Within MN15-L, ordered Sc0.25Ga0.5Al0.25N (space group P-4m2, tetragonal) (-3% biaxial strain in the (110) plane, other dimensions held) is found to have a computed electronic band gap of 3.04 eV. BNi (space group Pnma, orthorhombic) was studied in DFT (LDA), where its computed electronic band gap equals 0.00 eV. As measured, BNi (Cmcm) has a band gap of 0 eV (metallic, no gap). Nb3ScZr2 (space group P-62m, hexagonal) was studied in hybrid DFT (HSE06), where its computed electronic band gap equals 0.00 eV. ordered Mg0.5Zn0.5O (space group P3m1, trigonal) was studied in M06-2X, where its computed electronic band gap equals 6.85 eV. Experimentally, Mg0.5Zn0.5O (alloy) has a band gap of 4.5 eV (film, metastable solid solution). Within DFT (PBEsol), Ga2MgTi (space group P4/mmm, tetragonal) (+0.8% uniaxial strain along [001]) is found to have a computed electronic band gap of 0.00 eV. LaCo3Pd2 (space group Cmmm) (-3% uniaxial strain along [010]) was studied in r2SCAN+SOC, where its computed electronic band gap equals 0.00 eV. Ca2Cu2In (space group Immm) was studied in HSE12s, where its computed electronic band gap equals 0.00 eV. Within HSEsol+SOC, La2AgAuIn2Ga4 (space group C2) (+1.6% biaxial strain in the (001) plane) is found to have a computed electronic band gap of 0.00 eV. Within rVV10, Hf2SSe5Zr (space group P3m1, trigonal) (on the lattice of ZrPt2SSe5) is found to have a computed electronic band gap of 0.00 eV. BMg3N3 (space group P4/mmm, tetragonal) (+1.2% uniaxial strain along [110]) was studied in DFT (LDA), where its computed electronic band gap equals 0.25 eV. alpha-AgGaO2 (space group R-3m) was studied in r2SCAN+D3(BJ), where its computed electronic band gap equals 1.13 eV. Experiment gives it a band gap of 2.5 eV (3-layer polytype, powder, diffuse reflectance). Within GW (G0W0 from r2SCAN), AlGa2Sb3 (space group I-4m2, tetragonal) is found to have a computed electronic band gap of 1.30 eV.